Calculated properties

## Ag2Cu7Sn2Sb [P3m1]
LDA results
calculated VBM–CBM gap: 0.00 eV

## ordered Sn0.25Si0.75O2 [C2/m, monoclinic], under an applied pressure of 3 GPa
PBEsol results
volume: 8.7 A^3/atom

## Pb2Sn2TeSSe2 [P4/mmm], -0.75% biaxial strain in the (100) plane
optB88-vdW results
calculated VBM–CBM gap: 0.00 eV

## Mo3Ru3Al5 intermetallic [Cm, monoclinic]
PBEsol results
volume: 14.5 A^3/atom

## potassium lithium tantalum oxide (KLiTa2O6) [R3, rhombohedral], (0001) in-plane biaxial strain of -1.2%
PBE results
remark: doubtful
orientationally averaged effective hole mass (harmonic average): 1.883 m₀

## TaNb3As2P2 [Pmm2, orthorhombic]
PBEsol results
unit-cell edge length a: 3.372 Å
length of lattice vector b: 3.377 Å
unit-cell parameter c: 11.47 Å
calculated density: 8.536 g cm⁻³
average distance from each atom to its closest neighbor: 2.547 Å

## TaCo6Ge6 [P6/mmm]
SevenNet-0 (machine-learned potential) results
bulk elastic modulus: 182 GPa

## IrSn2 intermetallic [Fm-3m, cubic], under an applied pressure of 4 GPa
SCAN results
volume: 20.3 A^3/atom
experimental value: IrSn2 (Fm-3m) at ambient pressure: volume = 21.22 Å³/atom (diffraction)

## LuNi5 [P6/mmm]
PBE results
near-Fermi-level density of states (DOS, window half-width ≈ 0.2 eV): 1.023 states/eV per atom
degree of spin polarisation around E_F: -33.19 %
largest single-site spin moment (m_max): 0.372 μ_B

## cobalt nickel silicide (Co2NiSi6) [P-3m1, trigonal], under an applied pressure of 4 GPa
r2SCAN results
unit-cell edge length a: 3.734 Å
unit-cell parameter c: 9.198 Å
calculated density: 5.159 g cm⁻³
average distance from each atom to its closest neighbor: 2.269 Å
shortest Si–neighbor distance in the first coordination shell: 2.251 Å
d_max from Si to its first coordination shell: 2.646 Å

## 1T-platinum(IV) selenide, (0001) in-plane biaxial strain of -1.5%
LDA results
lowest ω_opt(Γ) (< 0 if imaginary): 168.8 1/cm

## HfZr2TiO8 [I-4]
HSE06 results
calculated smallest valence-to-conduction band gap at the same k-point: 5.185 eV

## manganese zinc oxide (MnZnO2) [P3m1, trigonal]
PBE results
remark: doubtful: it includes the strain energy of another functional's geometry
ΔH_f: -1.42 eV/atom

## FePtPdNi intermetallic [Pmmm, orthorhombic], under an applied pressure of 8 GPa
WC results
magnetization M: 1.16 μB per atom

## Al4PAs2Sb [R3m, rhombohedral]
PBEsol results
unit-cell edge length a: 4.063 Å
unit-cell parameter c: 39.92 Å
calculated density: 3.584 g cm⁻³
average distance from each atom to its closest neighbor: 2.453 Å

## SbBa3 [Fm-3m, cubic]
MACE-MPA-0 (machine-learned potential) results
elastic tensor component C11: 0.87 GPa
elastic tensor component C12: 19.66 GPa
elastic tensor component C44: -9.94 GPa